Computed values

AgBiO3 (R-3, No. 148) | r²SCAN+D4 | heat of formation: -0.70 eV/atom
Sb2Ge3O9 (P63/m, No. 176), atomically thin sheet, N = 2 layers | rev-vdW-DF2 | hole effective mass m_h* harmonically averaged over directions: 1.819 m₀
BaPbV2Se6 (P-6m2, No. 187) | r²SCAN+rVV10 | near-Fermi-level density of states (DOS, window half-width ≈ 0.4 eV): 0.543 states/eV per atom | spin polarisation in the vicinity of the Fermi level: 73.90 % | maximum atom-resolved spin moment: 1.557 μB
Ta2NbGe6, (001) surface slab, thickness ≈ 14 Å, indexed as {0001} in the underlying hexagonal cell | DFT-PBE | a-axis length: 5.000 angstrom | unit-cell parameter b: 8.659 angstrom | mean nearest-neighbour distance: 2.623 angstrom | thickness t measured between outermost atomic centres: 11.80 angstrom
PbGeCSi (P3m1), As substituting for Si (4-fold site), under -2.4% of biaxial strain in the (0001) plane, 12.5% As | DFT-PBE | computed HOMO-LUMO gap: 0.000 eV
Sr2ZrTiO6 (I4/m), (100) surface, 8.3 Å film | LDA+U | computed VBM–CBM gap: 3.36 eV
rutile SnO2 (P42/mnm) | rigid-ion Morse (force field) | atomic volume: 12.0 Å3/atom [experiment: volume = 11.92 Å³/atom (diffraction)]
HfSSe (P21/m, No. 11), atomically thin sheet, layer number N = 1 | PBE+D3(BJ) | cleaving energy: 0.39 J m-2
Mg2ZnO3 (P-3m1, No. 164), substitutional Au impurity at the Zn site, sublattice concentration 1/4 | DFT-PBEsol | a-axis length: 3.019 angstrom | c: 7.476 angstrom | average distance from the dopant site to its 6 nearest neighbors: 2.301 angstrom | ΔV_atom/V_atom: 4.313 %
(001)-oriented PbI2 surface (P42/mnm, No. 136), 9.5 Å thick layer | DFT-PBEsol | electron affinity: 3.87 eV
NbSSe (P-6m2), Cl substituting for Se, 1 in 8 | rev-vdW-DF2 (remark: doubtful: it includes the strain energy of another functional's geometry) | substitution energy: -1.27 eV
(100)-oriented Mg4ZnO5 surface (C2/m, No. 12), 12.9 Å thick layer | DFT-PBEsol | valence band maximum below the vacuum level: 4.30 eV